alpha-Mg2C3 | r2SCAN+D3(BJ)-ATM | theoretical band gap 2.0 eV
AgCuAlIn3 in I212121 | PBEsol | density of states within about 0.4 eV of the Fermi level 0.337 states/eV per atom | highest zone-centre vibration of the computed cell 221.4 cm⁻¹ | energy of mixing from AgCuIn4 and AgCuAl4 in the P4/mmm structure 35.16 meV/atom
CoAsO4 in C2/m, +2.4% biaxial strain in the (100) plane, other dimensions held | HSE06+D3(BJ) | lowest optical phonon at the zone centre (negative if imaginary) 239.8 cm⁻¹
CaInVF6 (calcium indium vanadium fluoride) in No. 149 | r2SCAN+rVV10 | energy of formation -3.2 eV per atom
Ta-Ir-Ga compound TaIrGa5 in No. 123 | PBEsol | bulk modulus 140 GPa
BaAlGaSn2 in I-4m2 | HSE06 | density of states within about 0.2 eV of the Fermi level 0.406 states/eV per atom
Mg-Al compound MgAl5 in No. 187 | mBEEF | density of states within about 0.2 eV of the Fermi level 0.418 states/eV per atom
MgHg5S2Te4 in P3m1 | PBEsol | elastic constant C44 10.80 GPa | Poisson's ratio (Hill average) 0.365 | longitudinal speed of sound in a polycrystal 2.931 km/s | transverse speed of sound in a polycrystal 1.351 km/s | elastic Debye temperature 144.1 K
Li-Ti-Rh-Pb compound LiTiRhPb in No. 216 | MS2 (remark: doubtful) | hole mass (harmonic mean over directions) 0.917 m_e
Li3PTeSe3 in No. 8 | PBEsol | static permittivity 10
TiNa2TeO6 in No. 148 | r2SCAN | mean electron mass 0.60 electron masses
SiC3 in P31m | PBEsol | theoretical band gap 1.5 eV
W-Nb-Ru-Cu compound WNbRuCu in No. 10 | PBEsol | volume 14 Å³ per atom
ordered Cd0.4Zn0.6S0.4Te0.6 in No. 160, +2.4% (0001) biaxial strain, out-of-plane dimension fixed | PBEsol | lowest optical phonon at the zone centre (negative if imaginary) 26.04 cm⁻¹
La2NiSi (lanthanum nickel silicide) in No. 160 | HSE06 (remark: doubtful: it relaxed to a cell whose proportions differ from the given one's by over 8%) | volume 28 Å³ per atom
La4NiPt3Si4 in C2 | PBEsol | longitudinal speed of sound in a polycrystal 4.351 km/s | transverse speed of sound in a polycrystal 2.072 km/s | elastic Debye temperature 251.1 K
V4NbB4 (vanadium niobium boride) in No. 87 | PET-OMat-S (machine-learned potential) | energy of formation -0.4 eV per atom
SnS in Pnma, +2.4% uniaxial strain along [001] | HSE06 | theoretical smallest direct gap 1.204 eV [experiment: unstrained SnS (orthorhombic layered Pmcn, Pnma): smallest direct gap 1.29 eV (300 K, polarised photoluminescence)]
BeLi2SiTe4 in No. 82 | r2SCAN | lowest optical phonon at the zone centre (negative if imaginary) 55.30 cm⁻¹ | mean electronic relative permittivity 6.305 | long-wavelength refractive index (mean over directions) 2.511 | birefringence (extraordinary less ordinary index) 0.081
ZrMo2O8 (zirconium molybdenum oxide) in No. 15, -2.4% strain along the [010] axis, no transverse cell relaxation | r2SCAN | energy relative to the unstrained cell 2.965 meV/atom | uniaxial stress, positive in tension -3.112 GPa
In3PAs2 in No. 44 | r2SCAN | hole mass (harmonic mean over directions) 0.079 m_e
GeO2 in No. 15 | r2SCAN+D3(BJ)-ATM (remark: doubtful: it includes the strain energy of another functional's geometry) | energy of formation -1.8 eV per atom [experiment: GeO2 (P3121): formation enthalpy -550 kJ/mol (298 K, thermochemical tables)]
V5Au in Cmmm | HSE06 | elastic Debye temperature 404.3 K
Pt-Ag-Zn compound PtAgZn6 in No. 187 | HSE06 | energy of formation -0.2 eV per atom